Calculated properties

Crystal, Symmetry, System, lab value, Method, Remark, Average volume per atom [Å3/atom]
Pt2Si, P63/mmc, -, Pt2Si (I4/mmm): volume 15.49 Å³/atom (diffraction), MACE-MPA-0 (machine-learned potential), doubtful: it relaxed to a cell whose proportions differ from the given one's by over 8%, 15.0
aluminum nitride, -, "(0001) biaxial strain, ε = -0.75%", unstrained AlN (P63mc): volume 10.43 Å³/atom (diffraction), PBE+D4, -, 10.2
ScGaAl2O6, "R3, No. 146", "(0001) biaxial strain, ε = +1.5%", -, PBE, -, 10.1
GaYN2, "P3m1, No. 156", -, -, PET-OMAD-S (machine-learned potential), -, 14.6